compound & space group & system & theory & remark & computed electronic band gap [eV] & experimental value \\
\hline
cubic V & Fd$\bar{3}$m & - & DFT (PBEsol) & - & 0.00 & V (phase not stated): band gap = 0 eV (metallic, no gap) \\
tetragonal CaMgPtGe$_2$ & I$\bar{4}$m2 & - & r2SCAN meta-GGA & - & 0.00 & - \\
LaCuZn2Ge & Fmm2 & - & HSE12s & - & 0.00 & - \\
Zr2Hf3Ir & R-3m & on the lattice of Zr2Ti3Ir & r2SCAN meta-GGA & - & 0.00 & - \\
tetragonal CaCu$_2$SiS$_4$ & I$\bar{4}$2m & [100] axis strained uniaxially by -0.8% & RS-DDH & - & 3.17 & - \\
cubic ScIr$_2$In & Fm$\bar{3}$m & at the lattice parameters of ScNi$_2$In & HSE06 hybrid DFT & - & 0.00 & - \\
monoclinic MgCdSeS & Pc & - & r2SCAN meta-GGA & - & 2.16 & - \\
orthorhombic Ti$_3$CoIr$_2$Al$_6$ & Cmmm & - & HISS & - & 0.00 & - \\
rhombohedral LuInSe$_2$ & R3m & - & r2SCAN+rVV10 & - & 0.62 & - \\
orthorhombic YSc$_2$AlN$_4$ & Pmmm & - & DFT-LDA & doubtful: the gap is so narrow that the bands may be crossed or inverted & 0.07 & - \\
rhombohedral CdAl$_4$As$_4$S & R3m & +0.5% biaxial strain parallel to (10$\bar{1}$0) & HSE06 hybrid DFT & - & 2.22 & - \\
tetragonal AgCuIn$_2$S$_4$ & I$\bar{4}$ & under an applied pressure of 4 GPa & PBEsol0 & - & 2.00 & - \\
cubic YPt$_5$ & F$\bar{4}$3m & - & WC & - & 0.00 & - \\
ferroelectric LiTaO$_3$ & R3c & under an applied pressure of 15 GPa & r2SCANh & - & 5.49 & LiTaO3 (R3c) at ambient pressure: band gap = 4.5 eV (UV absorption edge) \\
cubic ZrFeRhGa & F$\bar{4}$3m & -0.75% biaxial strain parallel to (001) & DFT (PBEsol) & - & 0.00 & - \\
tetragonal Li$_2$NaZnF$_6$ & I4/m & - & HSE06 hybrid DFT & - & 0.00 & - \\